Simulation summary

* Hg4CdSe4Te (space group Imm2): MACE-MPA-0 (machine-learned potential) formation energy per atom -0.28 eV per atom
* Mg2Cd2Zn2TeSe5 (space group Pm): PET-OMat-S (machine-learned potential) formation energy per atom -0.77 eV per atom
* LaIrZn (space group P-6m2): PBEsol formation energy per atom -0.48 eV per atom
* AgCu5 (space group R32): TM (remark: doubtful: it includes the strain energy of another functional's geometry) formation energy per atom 0.08 eV per atom
* BiGaO3 (space group Pmc21): LDA (remark: doubtful: it includes the strain energy of another functional's geometry) formation energy per atom -1.87 eV per atom
* Ti3RuRh2 (space group P4/mmm): RPA@r2SCAN formation energy per atom -0.74 eV per atom
* BaCu (space group P63/mmc): PBEsol formation energy per atom -0.04 eV per atom
* CaCoF6 (space group R-3m): r2SCAN+rVV10 formation energy per atom -2.72 eV per atom
* In2Ga3BN6 (space group Pmm2): PBEsol formation energy per atom -0.25 eV per atom
* HfSi3C4 (space group R3m): PET-OMAD-S (machine-learned potential) formation energy per atom -0.10 eV per atom
* HfNb2VN4 (space group P3m1): PBEsol formation energy per atom -1.36 eV per atom
* HfMo3N4 (space group Pm-3m): r2SCAN+D3(BJ) formation energy per atom -0.63 eV per atom
* Pb2CdS2Se (space group Cm): PBEsol formation energy per atom -0.52 eV per atom
* Sr2Pt2Sn (space group Immm): HSE06 (remark: doubtful: it includes the strain energy of another functional's geometry) formation energy per atom -0.92 eV per atom
* V2O (space group P-3m1): r²SCAN formation energy per atom -1.36 eV per atom; vs observed: V2O (monoclinic): formation enthalpy = -458 kJ/mol, or -1.58 eV/atom (298 K)
* TiTaSi3C5 (space group P3m1): PBEsol formation energy per atom -0.03 eV per atom
* Cd4MnSeTe4 (space group R3m): r²SCAN (remark: not the ground state) formation energy per atom -0.60 eV per atom
* ScSbTe (space group P4/nmm): SOGGA formation energy per atom -0.83 eV per atom
* Ag2GaAlO4 (space group I-4): r²SCAN formation energy per atom -1.71 eV per atom
* BaIn2Te4 (space group I422): rev-vdW-DF2 (remark: doubtful: it includes the strain energy of another functional's geometry) formation energy per atom -0.74 eV per atom
* NaFeO6Cl (space group P312): TM formation energy per atom -0.51 eV per atom
* LaSF (lanthanum sulfofluoride) (space group P-6m2): PBEsol+D3(BJ) formation energy per atom -3.18 eV per atom
* KNaLiSb (space group R3m): PET-OMat-S (machine-learned potential) formation energy per atom -0.46 eV per atom
* NiV (space group Pm-3m): PET-OMat-S (machine-learned potential) formation energy per atom 0.01 eV per atom
* ZrTiGe2Si2 (space group C2/m): PET-OMAD-S (machine-learned potential) formation energy per atom -0.41 eV per atom
* PtPd3 (space group I4/mmm): MS0 formation energy per atom -0.02 eV per atom
* Zr3TiAu4Al4 (space group C2/m): PBEsol formation energy per atom -0.62 eV per atom
* CaCrOSe (space group Pmn21): HSE06 (remark: doubtful: it relaxed to a cell whose proportions differ from the given one's by over 8%) formation energy per atom -1.81 eV per atom
* PbV2O6 (lead(II) metavanadate) (space group C2/m): PBEsol formation energy per atom -2.15 eV per atom; vs observed: PbV2O6 (Pnma): formation enthalpy = -1842 kJ/mol (room-temperature solution calorimetry)
* CdHgS2 (space group I-42d): PBEsol formation energy per atom -0.42 eV per atom
* Ba4AgAs (space group P2/m): HSE06+D3(BJ) formation energy per atom -0.47 eV per atom
* TlBiCl6 (space group P312): SevenNet-0+D3(BJ) (machine-learned potential) formation energy per atom -1.00 eV per atom